DFT results

| crystal | symmetry | system | theory | remark | result | observed |
|---|---|---|---|---|---|---|
| monoclinic ordered LaTa₀.₅Nb₀.₅O₄ | C2, monoclinic | biaxially strained by -2.25% in the (100) plane, cell otherwise fixed | r²SCAN | - | energy difference ΔE with respect to the unstrained lattice 14.53 meV atom⁻¹; mean in-plane stress σ_∥ (positive = tensile) -7.512 GPa | - |
| 1T-PdSe₂ | - | - | PET-MAD-S 1.6 (machine-learned potential) | doubtful: it includes the strain energy of another functional's geometry | energy relative to the pyrite phase -20.76 meV atom⁻¹ | - |
| L12 YAl₃ | - | - | vdW-DF-cx | - | electronic density of states near the Fermi level (within about 0.2 eV) 0.323 states/eV per atom; average electron speed at the Fermi level 7.636 10⁵ m/s; arithmetic mean of the Voigt and Reuss shear moduli 64.07 GPa; Young's modulus (Voigt–Reuss–Hill average) 151.3 GPa; elastic stiffness coefficient c11 160.2 GPa; elastic stiffness coefficient c12 38.49 GPa | - |
| PtTe₂ | - | 2D sheet | SevenNet-l3i5 (machine-learned potential) | - | average in-plane Young's modulus of the sheet 18.67 N/m | - |
| orthorhombic WTiO₄ | Cmmm, orthorhombic | biaxially strained by -4.5% in the (100) plane, cell otherwise fixed | SevenNet-0 (machine-learned potential) | doubtful: it relaxed to a cell whose proportions differ from the given one's by over 8% | energy difference ΔE with respect to the unstrained lattice 86.85 meV atom⁻¹; mean in-plane stress σ_∥ (positive = tensile) -29.81 GPa | - |
| In6GaAs7 | R3m | - | PET-MAD-S 1.6 (machine-learned potential) | - | E_f -0.38 eV per atom | - |
| hexagonal InS | P6̄m2, hexagonal | - | PET-MAD-S 1.6+D3(BJ) (machine-learned potential) | - | average volume per atom 26.2 Å³ per atom | InS (Pnnm): volume 23.29 Å³/atom (diffraction) |
| Sr2ZrTiO6 | I4/m | - | r²SCAN | - | total (electronic + ionic) dielectric constant 73.5 | - |